Simulation summary

Within GGA-PBE, hexagonal close-packed Al (remark: without LO-TO splitting) is found to have a highest Γ-point phonon frequency of 303 cm^-1.

Within GGA-PBEsol, VNb2CN2 (P-6m2, hexagonal) is found to have a formation energy per atom of -0.94 eV per atom.

LiNbO3-type GaFeO3 was studied in r²SCAN (remark: not the ground state), where its magnetic moment equals 1.00 μB/atom. Experiment gives GaFeO3 (orthorhombic Pc2_1n, Pna21) a saturation moment per atom of 0.09 μB (ceramic, 5 K, vibrating sample magnetometry).

Within PET-OMat-S (machine-learned potential), Pt6GeSi2 (P-62m) is found to have a C11 of 167.7 GPa, a C12 of 220.1 GPa, a C13 of 164.2 GPa, a C33 of 203.1 GPa and a C44 of 66.04 GPa.

ZrRuN2 (R-3m, rhombohedral) (under uniaxial strain of -3% in the [11-20] direction) was studied in optB88-vdW, where its strain energy per atom equals 13.68 meV atom⁻¹ and its applied uniaxial stress (σ > 0 for tension) equals -13.43 GPa.

Ga3As2Sb (Imm2) was studied in GGA-PBE, where its formation energy per atom equals -0.27 eV per atom.

CoAu2Ag (Pmm2, orthorhombic) ((001)-plane biaxial strain: +1.5%) was studied in MACE-MPA-0 (machine-learned potential), where its atomic volume equals 16.7 Å³/atom.

perovskite CsCdF3 was studied in DFT-LDA, where its calculated E_g^dir equals 4.510 eV.

Within r²SCAN, galena (PbS) (Fm-3m) is found to have an atomic volume of 26.4 Å³/atom. When it is measured, the volume is 25.86 Å³/atom (120 K, diffraction).

Within GGA-PBEsol, Hf3Ti2Ga3 (P63/mcm, hexagonal) ((0001)-plane biaxial strain: +1.6%) is found to have a calculated VBM–CBM gap of 0.00 eV.

W4NS (I-4m2, tetragonal) was studied in LAK, where its electronic DOS in a window of about ±0.2 eV centered on the Fermi energy equals 0.746 states/eV per atom.

BaSr3Co4F16 (Cm, monoclinic) was studied in PBE+U, where its maximum site-projected spin moment equals 2.800 Bohr magnetons.

Within r²SCAN, epsilon-TaN (P-62m, hexagonal) ((0001)-plane biaxial strain: +1.5%) is found to have an electronic DOS in a window of about ±0.2 eV centered on the Fermi energy of 0.087 states/eV per atom.

Within GGA-PBEsol, Li2SbNbO6 (R-3, rhombohedral) (under uniaxial strain of +1.5% in the [0001] direction) (remark: without LO-TO splitting) is found to have a highest Γ-point phonon frequency of 824 cm^-1.

Hf4CN2 (Cmme, orthorhombic) (P = 10 GPa) was studied in GGA-PBEsol, where its electronic DOS in a window of about ±0.4 eV centered on the Fermi energy equals 0.458 states/eV per atom.

Within GGA-PBE, Pb2NbTiO6 (P4/mmm, tetragonal) ((110)-plane biaxial strain: +1.2%) (remark: doubtful: the k-mesh, or the interpolation on it, may be too coarse) is found to have an electronic DOS in a window of about ±0.2 eV centered on the Fermi energy of 0.233 states/eV per atom.